DFT results

1. diplatinum silicide (Pt2Si) [Fm-3m, #225]: GGA-PBE enthalpy of formation -0.70 eV/atom [measured: Pt2Si (I4/mmm): formation enthalpy -213 kJ/mol (298 K)]
2. CsTh3As4 [R-3m, #166]: r²SCAN enthalpy of formation -1.38 eV/atom
3. BaYI5 [P21/m]: r2SCAN+rVV10 enthalpy of formation -1.75 eV/atom
4. CsBr2F [P4mm, #99]: r²SCAN enthalpy of formation -1.50 eV/atom
5. potassium calcium iodide (KCaI3) [Cmcm, #63]: r2SCAN+rVV10 enthalpy of formation -1.80 eV/atom
6. CsAcOs4P4 [P4/mmm, #123]: GGA-PBE enthalpy of formation -0.58 eV/atom
7. Pb5Sn4Te10 [P4/m, #83]: r²SCAN enthalpy of formation -0.33 eV/atom
8. TiRe4OsN2 [R-3m, #166], NSP calculation: r²SCAN enthalpy of formation -0.40 eV/atom
9. scandium aluminate (ScAlO3) [P63/mmc, #194]: r²SCAN enthalpy of formation -3.56 eV/atom
10. Fe2TlAs2 [Cmcm, #63]: r²SCAN enthalpy of formation -0.09 eV/atom
11. Ti6Ga2C5 [P-3m1, #164]: r²SCAN enthalpy of formation -0.86 eV/atom
12. SrLaBiTe [P4/mmm, #123]: r2SCAN+rVV10 enthalpy of formation -1.63 eV/atom
13. TlBiO2 [P21/m, #11]: r2SCAN+rVV10 enthalpy of formation -1.07 eV/atom
14. CsTi3Bi5 [P6/mmm, #191]: GGA-PBE enthalpy of formation -0.32 eV/atom
15. PbCu2SiS4 [P3121, #152]: r²SCAN enthalpy of formation -0.58 eV/atom
16. Zr2HgPbN [P-3m1, #164]: r²SCAN enthalpy of formation -0.88 eV/atom
17. KPt2B2H [P4/mmm, #123]: r²SCAN enthalpy of formation -0.29 eV/atom
18. ZrVAs [P-62m, #189]: r²SCAN enthalpy of formation -0.94 eV/atom
19. CuZn [P4/nmm]: r²SCAN enthalpy of formation -0.07 eV/atom [measured: CuZn (Pm-3m): formation enthalpy -23.9 kJ/mol]
20. CdGaAlTe4 [I-4]: r2SCAN+rVV10 enthalpy of formation -0.48 eV/atom
21. CaC6 [R-3m, #166]: r2SCAN+rVV10 enthalpy of formation -0.07 eV/atom
22. Tm3Ni2In4 [P-3m1, #164]: r²SCAN enthalpy of formation -0.50 eV/atom
23. CaBeSi [P4/nmm, #129]: r2SCAN+rVV10 enthalpy of formation -0.36 eV/atom
24. Ba2SrPt2 [R-3, #148]: r²SCAN enthalpy of formation -0.80 eV/atom
25. Cs2Li2SiO4 [P-1]: r²SCAN enthalpy of formation -2.33 eV/atom
26. Ba3AuH5 [P4/mmm]: r²SCAN enthalpy of formation -0.55 eV/atom
27. LaAuC [C2/m]: r2SCAN+rVV10 enthalpy of formation -0.47 eV/atom
28. PrRu2P2 [I4/mmm, #139]: DFT-LDA enthalpy of formation -1.07 eV/atom
29. ThCo3 [C2/m]: r²SCAN enthalpy of formation -0.05 eV/atom
30. Ag2ZrF6 [Pmn21]: r²SCAN enthalpy of formation -2.77 eV/atom
31. ZrVP [Pnma, #62]: r2SCAN+rVV10 enthalpy of formation -1.24 eV/atom
32. DyMnSi [Pnma]: r²SCAN enthalpy of formation -0.67 eV/atom